Formula	Space group	Case	Theory	Result	observed
Ni2InAlO5	Cm	-	r2SCAN+U	largest atomic moment 1.71 μB; magnetisation 0.06 T; lead of parallel spins over the best other order -50 meV per magnetic atom	-
TiIrCu₂	P4/nmm	-	DFT (r2SCAN)	volume 13.3 Å³ per atom	-
Ti₂NbSn	P4₂/mmc	(201) slab	DFT (r2SCAN)	work function 4.07 eV	-
C₅H₅N₃S₃	C2/c	(40-3) slab	r2SCAN+rVV10	surface energy 0.14 J/m²	-
ordered Rb₃AsTe₀.₅Se₁.₅S₂	P-1	-	G0W0@r2SCAN	least direct gap by G0W0 from r2SCAN 3.44 eV; excess of the least direct gap over the band gap by G0W0 from r2SCAN 0.02 eV	-
LiCuMg₆O₈	Fm-3m	-	hybrid DFT (HSE06)	largest atomic moment 1.06 μB; magnetisation 0.00 T; lead of parallel spins over the best other order -13.5 meV per magnetic atom	-
In₂S₃	P-3m1	non-spin-polarized	r2SCAN+rVV10	volume 24.3 Å³ per atom	In2S3 (R-3c): volume 21.83 Å³/atom (diffraction)
Y₄Sc₄Rh₉B₁₀	P6/mmm	non-spin-polarized	DFT (r2SCAN)	density 7.16 g/cm³; cohesive energy 6.12 eV/atom; states at Fermi level 0.34 per eV per atom	-